r²SCAN+U ΔSCF, scaled to measurement run on collinsite (Ca2Mg(PO4)2·2H2O) finished: estimated energy of Ce³⁺'s lowest 4f-5d absorption = 3.91 eV
PBEsol ΔSCF, scaled to measurement run on BaTe2F10 [C2/c] finished: estimated energy of Ce³⁺'s lowest 4f-5d absorption = 4.82 eV
PBEsol ΔSCF, scaled to measurement run on La2 O9 Si3 [P6_3/m, hexagonal] finished: estimated energy of Ce³⁺'s lowest 4f-5d absorption = 3.35 eV
r²SCAN+U ΔSCF, scaled to measurement run on B2 S6 Sr3 [C2/c, monoclinic] finished: estimated energy of Ce³⁺'s lowest 4f-5d absorption = 2.66 eV
r²SCAN+U ΔSCF, scaled to measurement run on KNa2GdI6 [C2] finished: estimated energy of Ce³⁺'s lowest 4f-5d absorption = 3.18 eV
r²SCAN+U ΔSCF, scaled to measurement run on Cs2 F6 Rb1 Y1 [Fm-3m, cubic] finished: estimated energy of Ce³⁺'s lowest 4f-5d absorption = 4.01 eV
r²SCAN+U ΔSCF, scaled to measurement run on tristrontium aluminate [I4/mmm, tetragonal], site: Sr1 finished: estimated energy of Ce³⁺'s lowest 4f-5d absorption = 1.87 eV
r²SCAN+U ΔSCF, scaled to measurement run on H-type lanthanum pyrosilicate finished: estimated energy of Ce³⁺'s lowest 4f-5d absorption = 3.74 eV
r²SCAN+U ΔSCF, scaled to measurement run on La3 O6 Y1 [R-3, rhombohedral] finished: estimated energy of Ce³⁺'s lowest 4f-5d absorption = 3.18 eV
r²SCAN+U ΔSCF, scaled to measurement run on BaGe(PO4)2 [P-3] finished: estimated energy of Ce³⁺'s lowest 4f-5d absorption = 4.29 eV
PBEsol ΔSCF, scaled to measurement run on F1 La1 O3 Si1 [P-62c, hexagonal] finished: estimated energy of Ce³⁺'s lowest 4f-5d absorption = 4.50 eV
PBEsol ΔSCF, scaled to measurement run on Al1 Ba1 La1 O4 [P2_12_12_1, orthorhombic] finished: estimated energy of Ce³⁺'s lowest 4f-5d absorption = 3.21 eV
r²SCAN+U ΔSCF, scaled to measurement run on O6 Sc1 Y3 [Ia-3, cubic] finished: estimated energy of Ce³⁺'s lowest 4f-5d absorption = 2.49 eV
r²SCAN+U ΔSCF, scaled to measurement run on Br1 F2 Gd1 [R-3m, rhombohedral] finished: estimated energy of Ce³⁺'s lowest 4f-5d absorption = 4.77 eV
r²SCAN+U ΔSCF, scaled to measurement run on Ca3Se2Cl2 [R-3m] finished: estimated energy of Ce³⁺'s lowest 4f-5d absorption = 2.76 eV
r²SCAN+U ΔSCF, scaled to measurement run on Ca1 Cu1 F1 S1 [P4/nmm, tetragonal] finished: estimated energy of Ce³⁺'s lowest 4f-5d absorption = 2.84 eV
PBEsol ΔSCF, scaled to measurement run on Gd1 I1 Se1 [Pmmn, orthorhombic] finished: estimated energy of Ce³⁺'s lowest 4f-5d absorption = 3.06 eV
r²SCAN+U ΔSCF, scaled to measurement run on C3A [I4/mmm, tetragonal] finished: estimated energy of Ce³⁺'s lowest 4f-5d absorption = 1.75 eV
r²SCAN+U ΔSCF, scaled to measurement run on barium aluminum borate difluoride [P6_3/m, hexagonal] finished: estimated energy of Ce³⁺'s lowest 4f-5d absorption = 5.00 eV
PBEsol ΔSCF, scaled to measurement run on Gd2Be2GeO7 [P-421m] finished: estimated energy of Ce³⁺'s lowest 4f-5d absorption = 3.32 eV
r²SCAN+U ΔSCF, scaled to measurement run on La2SiO4(CN2) [P21/c] finished: estimated energy of Ce³⁺'s lowest 4f-5d absorption = 3.78 eV
r²SCAN+U ΔSCF, scaled to measurement run on I4 Na1 Y1 [P2/c, monoclinic] finished: estimated energy of Ce³⁺'s lowest 4f-5d absorption = 3.18 eV
r²SCAN+U ΔSCF, scaled to measurement run on Hf7 O16 Sr2 [R-3, rhombohedral] finished: estimated energy of Ce³⁺'s lowest 4f-5d absorption = 3.30 eV
PBEsol ΔSCF, scaled to measurement run on gadolinium fluoride sulfate [P2_1/c, monoclinic] finished: estimated energy of Ce³⁺'s lowest 4f-5d absorption = 4.65 eV
PBEsol ΔSCF, scaled to measurement run on Ba1 S4 Si1 Sr1 [Pnma, orthorhombic] finished: estimated energy of Ce³⁺'s lowest 4f-5d absorption = 3.33 eV
PBEsol ΔSCF, scaled to measurement run on LSAO [P2_12_12_1, orthorhombic] finished: estimated energy of Ce³⁺'s lowest 4f-5d absorption = 3.31 eV
PBEsol ΔSCF, scaled to measurement run on Br1 F1 H1 La1 [R-3m, rhombohedral] finished: estimated energy of Ce³⁺'s lowest 4f-5d absorption = 4.17 eV
PBEsol ΔSCF, scaled to measurement run on Be1 Ca1 O5 Y2 [Pna2_1, orthorhombic] finished: estimated energy of Ce³⁺'s lowest 4f-5d absorption = 2.89 eV
r²SCAN+U ΔSCF, scaled to measurement run on barium pyroarsenate [P-1, triclinic] finished: estimated energy of Ce³⁺'s lowest 4f-5d absorption = 3.91 eV
r²SCAN+U ΔSCF, scaled to measurement run on Ba11W4O23 [P1] finished: estimated energy of Ce³⁺'s lowest 4f-5d absorption = 2.60 eV
r²SCAN+U ΔSCF, scaled to measurement run on Ba1 Cl4 Cs2 [I-42d, tetragonal] finished: estimated energy of Ce³⁺'s lowest 4f-5d absorption = 3.93 eV
r²SCAN+U ΔSCF, scaled to measurement run on Ca1 O4 Y2 [Fd-3m, cubic] finished: estimated energy of Ce³⁺'s lowest 4f-5d absorption = 2.73 eV